Calculations on monoclinic ordered Ge₀.₅Si₂.₅N₄ (space group Pm, #6) with PBE yield a theoretical smallest direct gap of 4.268 eV.
With PBEsol, we obtain for ZnFeO2 (space group P4/mmm) a magnetic moment of 1.0 μB per atom.
Calculations on monoclinic InGaAl₂O₆ (space group Cm, #8) (-3% biaxial strain in the (010) plane) with PBEsol yield an electron effective mass of 0.30 electron masses.
With PBE+D3(BJ), we obtain for VSn3S8 (space group P2/m) (-2.4% uniaxial strain along [010]) a density of states within about 0.4 eV of the Fermi level of 0.307 states/eV per atom, a spin polarisation near the Fermi level of 45.83 %, a largest spin moment on one atom of 0.719 μB, an energy relative to the unstrained cell of 4.560 meV/atom and a uniaxial stress, positive in tension of -2.950 GPa.
Calculations on trigonal TaW₃Mo₂N₆ (space group P3m1, #156) (-1.6% biaxial strain in the (0001) plane) with PBEsol yield a density of states within about 0.4 eV of the Fermi level of 0.471 states/eV per atom, an energy relative to the unstrained cell of 12.05 meV/atom and a mean in-plane stress, positive in tension of -12.04 GPa.
Calculations on triclinic Zn₄SiGe₃N₈ (space group P1, #1) (-2.4% uniaxial strain along [010]) with r²SCAN yield a volume of 12 Å³ per atom.
Calculations on orthorhombic W₃CoSi₈ (space group Immm, #71) with PBEsol yield a density of states within about 0.4 eV of the Fermi level of 0.286 states/eV per atom.
With r²SCAN, we obtain for trigonal HfMoCN (space group P3m1, #156) a formation energy of -0.7 eV per atom.
With r²SCAN, we obtain for orthorhombic WTiO₄ (space group Cmmm, #65) (remark: doubtful: it includes the strain energy of another functional's geometry) a formation energy of -2.6 eV per atom.
With LDA, we obtain for rhombohedral PbBi₂TiO₆ (space group R3, #146) (-1% biaxial strain in the (0001) plane) a hole mass (harmonic mean over directions) of 1.067 m_e.
With MACE-MPA-0 (machine-learned potential), we obtain for LuScTa2O8 (space group I-4) a volume of 12 Å³ per atom.
Calculations on CaCl2-type VO₂ with PET-OMat-S (machine-learned potential) (remark: doubtful: it relaxed to a cell whose proportions differ from the given one's by over 8%) yield an energy relative to the I4/m structure of -52.78 meV/atom.
With PBEsol, we obtain for trigonal Cd₂Zn₂S₃Se (space group P3m1, #156) a hole mass (harmonic mean over directions) of 0.338 m_e, a shear modulus (Hill average) of 22.07 GPa, a Young's modulus (Hill average) of 59.39 GPa, an elastic constant C11 of 90.46 GPa and an elastic constant C12 of 49.13 GPa.
With LDA, we obtain for trigonal W₃TiS₇Se (space group P3m1, #156) a density of states within about 0.4 eV of the Fermi level of 0.160 states/eV per atom.
With PBEsol, we obtain for hexagonal Hf₂Al₃C₄ (space group P6₃/mmc, #194) a formation energy of -0.5 eV per atom.
Calculations on orthorhombic Fe₃Co (space group Cmmm, #65) (+1.6% uniaxial strain along [100]) with MACE-MPA-0 (machine-learned potential) yield a volume of 12 Å³ per atom.
Calculations on trigonal CdMg₂O₃ (space group P3m1, #156) with PBE yield a density of 4.232 g/cm³, a mean distance to the nearest neighbour of 2.020 Å, a lattice constant a of 3.356 Å, a lattice constant c of 8.408 Å and a mean distance from the Mg site to its 4 nearest neighbours of 2.021 Å.
With r2SCAN+rVV10, we obtain for monoclinic SnGeO₃ (space group C2/m, #12) (-0.75% biaxial strain in the (001) plane) (remark: doubtful) an electron effective mass of 0.32 electron masses.
When CdIn2S4 (Fd-3m) is measured, the volume is 22.48 Å³/atom (diffraction). With PBEsol, we obtain for orthorhombic CdIn₂S₄ (space group Ama2, #40) a volume of 25 Å³ per atom.
With r²SCAN, we obtain for CoAl3 (space group P4/mmm) a volume of 14 Å³ per atom.
In experiments on TeO2 (P41212), the volume is 14.66 Å³/atom (diffraction). With PBE, we obtain for alpha-TeO₂ a volume of 16 Å³ per atom.
With PET-OMat-S+D3(BJ) (machine-learned potential), we obtain for rhombohedral InSb₃Se₃Te₃ (space group R3m, #160) a shear modulus (Hill average) of 15.20 GPa and a Young's modulus (Hill average) of 40.47 GPa.
Calculations on monoclinic TiPdSi₂ (space group P2₁/m, #11) with PBE yield a density of states within about 0.2 eV of the Fermi level of 0.329 states/eV per atom.
With PBE, we obtain for a sheet of AsSbSTe2 (+2% biaxial strain in its plane) an energy relative to the unstrained cell of 6.662 meV/atom and a mean in-plane stress, positive in tension of 1.790 N/m.
Calculations on Al2SeS (space group P-6m2) (+2.25% biaxial strain in the (0001) plane) with GW (G₀W₀@PBE) yield a theoretical smallest direct gap of 3.019 eV.
Measurements on Mo (Im-3m) find a volume of 15.57 Å³/atom (diffraction). Calculations on hexagonal close-packed Mo with PBEsol yield a volume of 16 Å³ per atom.
Calculations on cubic ZnIn₂Se₄ (space group Fd3̄m, #227) with TPSS (remark: doubtful: it includes the strain energy of another functional's geometry) yield a formation energy of -0.6 eV per atom.
With HSEsol, we obtain for orthorhombic Mg₃PAs (space group Pmm2, #25) a theoretical band gap of 1.8 eV.
Calculations on In4AlN3P2 (space group R3m) with PET-OMat-S (machine-learned potential) yield a bulk modulus of 88 GPa.
Calculations on InGaSb2 (space group P3m1) (-2% biaxial strain in the (0001) plane) with PET-OMat-S (machine-learned potential) yield a lowest optical phonon at the zone centre (negative if imaginary) of 29.83 cm⁻¹.
Calculations on tetragonal YNi₂B₂C (space group I4/mmm, #139) with AM05 yield a formation energy of -0.5 eV per atom.
Calculations on tetragonal Mn₂AsCl (space group P4mm, #99) (+3% shear strain between [110] and [001]) with rev-vdW-DF2 yield a theoretical band gap of 0.0 eV.